Calculated properties

formula & space group & theory & energy of formation [eV per atom] & experiment \\
\hline
LiIn$_2$I$_3$ & No. 62 & r2SCAN+rVV10 & -0.76 & - \\
ε-Ti$_2$N & - & r2SCAN & -1.46 & formation enthalpy = -397.4 kJ/mol (handbook value quoted as experimental) \\
NaBO$_2$ & No. 167 & r2SCAN & -2.44 & formation enthalpy = -977 kJ/mol, or -2.531 eV/atom (298 K) \\
stannite Cu2ZnSiTe4 & I-42m & r2SCAN+rVV10 & -0.21 & - \\
Hf$_2$AlSi & No. 38 & r2SCAN & -0.67 & - \\
B3 MgS & - & r2SCAN & -1.65 & MgS (Fm-3m): formation enthalpy = -346 kJ/mol (298.15 K) \\
Hg$_3$O$_2$Cl$_2$ & No. 14 & r2SCAN & -0.58 & - \\
Dy$_3$TeSe$_2$ & No. 164 & r2SCAN+rVV10 & -1.88 & - \\
Ag$_2$PbO$_2$ & No. 15 & r2SCAN+rVV10 & -0.65 & - \\
Y$_4$TiN$_4$ & No. 87 & r2SCAN & -1.63 & - \\
BaSnTeO$_6$ & No. 149 & HSE06 & -1.81 & - \\
Fe$_3$Pt$_4$Al & No. 123 & r2SCAN & -0.52 & - \\
TlRe$_6$Se$_8$Cl$_3$ & No. 2 & r2SCAN+rVV10 & -0.67 & - \\
MnFeCoNi & F-43m & r2SCAN & -0.20 & - \\
Ra$_3$Lu$_4$O$_9$ & No. 148 & r2SCAN+rVV10 & -3.50 & - \\
Mg$_2$NbN$_3$ & No. 15 & r2SCAN+rVV10 & -1.28 & - \\
Ho$_2$PSe & No. 59 & r2SCAN & -2.04 & - \\
Rb$_2$CrS$_3$ & No. 15 & r2SCAN+rVV10 & -1.17 & - \\
Mg$_{15}$SnTa$_8$N$_{24}$ & No. 1 & r2SCANh & -1.18 & - \\
skutterudite BaRu$_4$Sb$_{12}$ & - & r2SCAN & -0.39 & - \\
Y$_3$C & No. 71 & vdW-DF3-opt2 & -0.21 & - \\
Al16C8TeS7 & I-4 & r2SCANh & -0.66 & - \\
KU$_2$O$_6$ & No. 225 & r2SCAN & -3.21 & - \\
Ba24CrSi7O40 & I-4m2 & r2SCAN & -3.11 & - \\
orthorhombic Sc$_2$Mo$_3$O$_{12}$ & - & r2SCAN+U & -2.57 & - \\
pyrochlore Ho$_2$Hf$_2$O$_7$ & - & r2SCAN & -3.85 & - \\
KTbS$_2$ & No. 166 & rev-vdW-DF2 & -2.00 & - \\
KCu$_3$Te$_2$ & No. 12 & r2SCAN+rVV10 & -0.38 & - \\
HfTaSe & No. 129 & r2SCAN & -0.86 & - \\
Y$_2$V$_2$O$_7$ & No. 119 & PBEsol & -3.02 & - \\
LiTa$_2$N$_3$ & No. 71 & r2SCAN & -1.30 & - \\
YBi$_{15}$O$_{24}$ & No. 1 & r2SCANh & -1.38 & - \\